LAK gives ordered BaZn0.5Cd0.5 (P4/mmm) (on the lattice of Ba2ZnIn) a near-Fermi-level density of states (DOS, window half-width ≈ 0.2 eV) of 0.808 states/eV per atom and a mean carrier speed at the Fermi energy of 5.110 10⁵ m/s.

GGA-PBEsol predicts that Cd2TiSe2S2 (Fmm2) has a CBM effective mass of 0.60 m_e.

HSE gives intermetallic HgCu4 (I4/m) a near-Fermi-level density of states (DOS, window half-width ≈ 0.2 eV) of 0.228 states/eV per atom.

HSE predicts that CoPdZn2N (cobalt palladium zinc nitride) (P4/mmm) has a computed band-gap energy of 0.0 eV.

r²SCAN predicts that Na2CdPbS2Se2 (Fmm2) has a minimum optical phonon frequency ω_min at the Γ point (imaginary modes negative) of 39.71 cm-1.

AM05 predicts that La2Te3 (lanthanum telluride) (R-3c) has an orientationally averaged effective hole mass (harmonic average) of 0.571 m_e.

HSE gives ScGe2 (Cmcm) a minimum optical phonon frequency ω_min at the Γ point (imaginary modes negative) of 86.74 cm-1.

GGA-PBEsol gives TaIrGe (tantalum iridium germanide) (P-6m2) a computed band-gap energy of 0.0 eV. When TaIrGe (cubic half-Heusler (LiAlSi-type), F-43m) is measured, the band gap is 1.64 eV (ceramic, 300 K, UV-vis diffuse reflectance).

PET-OMat-S (machine-learned potential) predicts that Al4N2PAs (I-42m) (remark: without LO-TO splitting) has a highest-frequency Γ mode without LO–TO splitting of 523 cm-1.

GGA-PBEsol predicts that ScSi2 (P21/m) has a near-Fermi-level density of states (DOS, window half-width ≈ 0.4 eV) of 0.394 states/eV per atom.

HSE gives intermetallic MgMnSn (P4/nmm) a formation enthalpy of -0.2 eV atom⁻¹.

HSE gives Al3BN2P2 (P-4m2) a cell volume per atom of 13 Å3/atom.

r²SCAN predicts that Ba2ScAuO6 (Fm-3m) has a cell volume per atom of 14 Å3/atom.

CHGNet 0.3.0 (machine-learned potential) predicts that intermetallic Ta2Co3Cu (R-3m) (+4.5% shear strain between [0001] and [1-100]) has a strain energy Es of 3.519 meV per atom and a τ_shear of 2.052 GPa.

r²SCAN gives CaGeO3 perovskite (Pnma) (-2.25% biaxial strain in the (100) plane, other dimensions held) (remark: without LO-TO splitting) a highest-frequency Γ mode without LO–TO splitting of 853 cm-1.

HISS predicts that MnCu2Al Heusler alloy has a minimum optical phonon frequency ω_min at the Γ point (imaginary modes negative) of 128.5 cm-1.

r²SCAN predicts that NaNbO2 (sodium niobium oxide) (R3m) has an orientation-averaged phonon thermal conductivity at room temperature of 26.33 W/(m·K), a basal-plane (⊥ c) lattice thermal conductivity at room temperature of 35.62 W/(m·K), a lattice thermal conductivity κL along c at room temperature of 7.755 W/(m·K) and a direction-averaged lattice contribution to the thermal conductivity at room temperature with every element isotopically pure of 26.34 W/(m·K).

PET-OMAD-S (machine-learned potential) predicts that Ba3PdAs4 (barium palladium arsenide) (Immm) has a bulk elastic modulus of 48 GPa.

LAK gives Hf4PbGeAs6 (I-42m) a formation enthalpy of -0.5 eV atom⁻¹.

PET-OMat-S (machine-learned potential) predicts that Fe2O5 (iron oxide) (C2/m) (remark: not the ground state; without LO-TO splitting) has a highest-frequency Γ mode without LO–TO splitting of 578 cm-1.

GGA-PBEsol predicts that RbNa2SbO4 (I-42m) (+3% biaxial strain in the (001) plane) has a minimum optical phonon frequency ω_min at the Γ point (imaginary modes negative) of 91.93 cm-1, an average ε∞ of 2.908, an orientationally averaged refractive index in the long-wavelength limit of 1.705 and an optical birefringence (extraordinary minus ordinary) of 0.019.

DFT-LDA gives Be4Se3O (P-43m) (+1% uniaxial strain along [110]) a minimum optical phonon frequency ω_min at the Γ point (imaginary modes negative) of 146.0 cm-1, an average ε∞ of 6.158 and an orientationally averaged refractive index in the long-wavelength limit of 2.482.

sX-LDA gives SrBe2As2 (strontium beryllium arsenide) (I4/mmm) a computed band-gap energy of 0.9 eV.

GGA-PBEsol gives RbLa2TlSe4 (rubidium lanthanum thallium selenide) (P-6m2) an orientationally averaged effective hole mass (harmonic average) of 0.952 m_e, a modulus of rigidity (Hill average) of 18.91 GPa, a Young's modulus (Voigt–Reuss–Hill average) of 48.48 GPa, an elastic stiffness coefficient c11 of 63.72 GPa and an elastic stiffness coefficient c12 of 25.97 GPa.